{"compound": "wolframite-type MgWO4", "space_group": "P2/c", "method": "optB88-vdW", "calculated electronic band gap [eV]": 3.5, "measured": "band gap 4.06 eV (wolframite, monoclinic)"}
{"compound": "Au4CaSb2", "space_group": "R-3m, No. 166", "method": "DFT (PBEsol)", "calculated electronic band gap [eV]": 0.0}
{"compound": "HfSnPt2Se8", "space_group": "P2/m, No. 10", "method": "HISS", "calculated electronic band gap [eV]": 1.1}
{"compound": "Hf3MnO", "space_group": "Pm-3m", "method": "HSE06 hybrid DFT", "calculated electronic band gap [eV]": 0.0}
{"compound": "ordered GaP0.6Sb0.4", "space_group": "R3m, No. 160", "system": "+1.6% uniaxial strain along [11-20], other dimensions held", "method": "DFT-LDA", "calculated electronic band gap [eV]": 0.0}
{"compound": "high-temperature hexagonal BaAl2O4", "system": "-1.5% uniaxial strain along [0001]", "method": "B1WC", "calculated electronic band gap [eV]": 5.4, "measured": "unstrained BaAl2O4 (P63): band gap 5.8 eV (approximate)"}
{"compound": "RuIr5", "space_group": "Cmmm, No. 65", "method": "PBEsol+DMFT", "calculated electronic band gap [eV]": 0.0}
{"compound": "KMgCuSe2", "space_group": "P2/c, No. 13", "system": "at 2 GPa", "method": "r2SCAN meta-GGA", "calculated electronic band gap [eV]": 2.3}
{"compound": "LaAuGa6", "space_group": "P4/mmm, No. 123", "system": "+1% biaxial strain in the (100) plane", "method": "DFT-LDA", "calculated electronic band gap [eV]": 0.0}
{"compound": "ordered In1.5Al0.5S3", "space_group": "Cm, No. 8", "system": "at 4 GPa", "method": "HSE06+D3", "calculated electronic band gap [eV]": 1.4}
{"compound": "MgCd2Zn4O7", "space_group": "Cm, No. 8", "system": "-1% biaxial strain in the (001) plane", "method": "HSE06 hybrid DFT", "calculated electronic band gap [eV]": 2.3}
{"compound": "zinc-blende MgTe", "system": "+2.4% uniaxial strain along [110], other dimensions held", "method": "DFT (PBEsol)", "calculated electronic band gap [eV]": 2.2, "measured": "unstrained MgTe (F-43m): band gap 3.6 eV"}
{"compound": "Mg3Y6Al2In", "space_group": "Immm, No. 71", "system": "+4.5% shear strain between [010] and [001]", "method": "HSE06 hybrid DFT", "calculated electronic band gap [eV]": 0.0}
{"compound": "Zn2Hf2S5O", "space_group": "P1, No. 1", "method": "HSE06 hybrid DFT", "calculated electronic band gap [eV]": 2.5}
{"compound": "LiCaN", "space_group": "P4_2/mmc, No. 131", "method": "HSE06 hybrid DFT", "calculated electronic band gap [eV]": 2.0}
{"compound": "MgCN2", "space_group": "R-3m, No. 166", "system": "+1% uniaxial strain along [0001], other dimensions held", "method": "GW (G0W0@r²SCAN)", "calculated electronic band gap [eV]": 6.4}
{"compound": "In2GaAsP2", "space_group": "Cm, No. 8", "method": "TASK", "calculated electronic band gap [eV]": 0.0}
{"compound": "BaCF", "space_group": "C2/m, No. 12", "method": "r²SCAN+D3(BJ)-ATM", "calculated electronic band gap [eV]": 3.5}
{"compound": "Ti7Ir", "space_group": "Pm-3, No. 200", "method": "OFR2", "calculated electronic band gap [eV]": 0.0}
{"compound": "VPd7", "space_group": "I4/mmm, No. 139", "system": "+2% uniaxial strain along [110], other dimensions held", "method": "HISS", "calculated electronic band gap [eV]": 0.0}
{"compound": "SnTe", "space_group": "Cmc2_1, No. 36", "method": "HSE06 hybrid DFT", "calculated electronic band gap [eV]": 0.6, "measured": "SnTe (NaCl type, Fm-3m): band gap 0.18 eV (at L)"}
{"compound": "ordered W0.25Mo0.75C", "space_group": "Pmm2, No. 25", "method": "HSE06 hybrid DFT", "calculated electronic band gap [eV]": 0.0}
{"compound": "VMo", "space_group": "P4/nmm, No. 129", "method": "DFT (PBEsol)", "calculated electronic band gap [eV]": 0.0}
{"compound": "Cu2AlBSe4", "space_group": "I-4, No. 82", "system": "+3% uniaxial strain along [001]", "method": "GW (G0W0@r²SCAN)", "calculated electronic band gap [eV]": 2.2}
{"compound": "ordered BaZn0.5Cd1.5O3", "space_group": "C2, No. 5", "method": "HSE06 hybrid DFT", "calculated electronic band gap [eV]": 1.9}
{"compound": "ZrAgIn", "space_group": "F-43m", "method": "HISS", "remark": "doubtful: the gap is so narrow that the bands may be crossed or inverted", "calculated electronic band gap [eV]": 0.1}
{"compound": "Hf2InAlC", "space_group": "P4/mmm, No. 123", "method": "HSE06 hybrid DFT", "calculated electronic band gap [eV]": 0.0}
{"compound": "LiS", "space_group": "P-1", "method": "HSE06 hybrid DFT", "calculated electronic band gap [eV]": 2.7}
{"compound": "Nb2InB2", "space_group": "Cmmm, No. 65", "method": "r²SCAN+SOC", "calculated electronic band gap [eV]": 0.0}
{"compound": "vacancy-ordered double perovskite Rb2TeBr6", "space_group": "Fm-3m", "method": "rSCAN", "calculated electronic band gap [eV]": 2.1, "measured": "optical gap 2.0 eV (300 K, diffuse reflectance)"}
{"compound": "hexagonal BaBr2", "space_group": "P-62m, No. 189", "system": "-3% uniaxial strain along [1-100]", "method": "GW (G0W0@r²SCAN)", "calculated electronic band gap [eV]": 6.1}
{"compound": "FeCoPt2Ni4", "space_group": "C222, No. 21", "method": "HISS", "calculated electronic band gap [eV]": 0.0}